rhombohedral Sb₂Se₃, freestanding sheet, layer count 2 by PBEsol+D3(BJ) -> ionization energy 5.23 eV; vs experimental value: Sb2Se3 (orthorhombic, Pbnm setting, Pnma): ionisation energy = 5.13 eV ((100) face, XPS valence band edge and secondary electron cut-off)
Cu, (001) slab, 8.9 Å thick film by DFT-PBEsol -> work function 4.56 eV; vs experimental value: work function = 4.6 eV (single crystal, (001) face)
LaYTa₂O₈ in P2, Oᵢ⁰ center, periodic cell with 24 atoms by HSE06@PBE -> computed widest gap near the Fermi level 5.724 eV, computed gap between filled and empty levels 5.724 eV
hexagonal CdTe by DFT (r2SCAN) -> formation energy -0.56 eV/atom; vs experimental value: CdTe (F-43m): formation enthalpy = -101 kJ/mol (metal solution calorimetry)